Calculations on rhombohedral Al1 In1 O3 in R-3c with HSE06@PBE yield a calculated bandgap energy of 3.70 eV.
Measurements on unstrained SnS1.25Se0.75 (alloy, P-3m1) find an optical gap of 1.71 eV (300 K, piezoreflectance). Calculations on monoclinic S5 Se3 Sn4 in Cm (-3.6% [010] uniaxial strain, lateral dimensions fixed) with PBEsol yield a calculated bandgap energy of 0.18 eV.
Calculations on tetragonal F2 K1 Li1 in P4/mmm (using the LiAgF2 cell parameters) with PBE yield a calculated bandgap energy of 6.03 eV.
Calculations on TiMoSe2Te2 in P-6m2 (on the lattice of WMoSe2Te2) with LDA yield a calculated bandgap energy of 0.00 eV.
Calculations on monoclinic O6 Si2 Sn1 in C2 (uniaxially strained by +1% along [001]) with HSE06@PBE yield a calculated bandgap energy of 5.22 eV.
With LDA, we obtain for In4NAs3 in Pmm2 (+2% biaxial strain in the (010) plane, other dimensions held) a calculated bandgap energy of 0.00 eV.
With HSE06@PBE, we obtain for cubic barium chloride in Fm-3m (+1.5% [001] uniaxial strain, lateral dimensions fixed) a calculated bandgap energy of 6.65 eV.
Calculations on Ag3NbSe4 in P-43m with HSE06@PBE yield a calculated bandgap energy of 2.50 eV.
Calculations on trigonal Ga1 In2 in P-3m1 with LDA yield a calculated bandgap energy of 0.00 eV.
Calculations on SnS2O6 in Pa-3 with PBEsol yield a calculated bandgap energy of 2.12 eV.
Calculations on orthorhombic Mo1 O4 W1 in Cmmm with PBE yield a calculated bandgap energy of 0.00 eV.
Calculations on NiZnN2Cl2 in Amm2 (at 6 GPa) with rev-vdW-DF2 yield a calculated bandgap energy of 0.00 eV.
Measurements on Si3N4 (amorphous) find a band gap of 5.0 eV (stoichiometric). With r2SCAN, we obtain for beta-silicon nitride (starting from the P63 structure) a calculated bandgap energy of 4.90 eV.
With LDA, we obtain for rhombohedral Co1 Ni3 in R-3m (-1.5% (0001) biaxial strain) a calculated bandgap energy of 0.00 eV.
Calculations on orthorhombic Nb1 P2 Ta1 in Pmm2 (uniaxially strained by +1.6% along [010]) with PBE yield a calculated bandgap energy of 0.00 eV.
When unstrained IrO2 (rutile, P42/mnm) is measured, the band gap is 0 eV (metallic, no gap). Calculations on rutile iridium oxide (uniaxially strained by -2% along [001]) with PBEsol yield a calculated bandgap energy of 0.00 eV.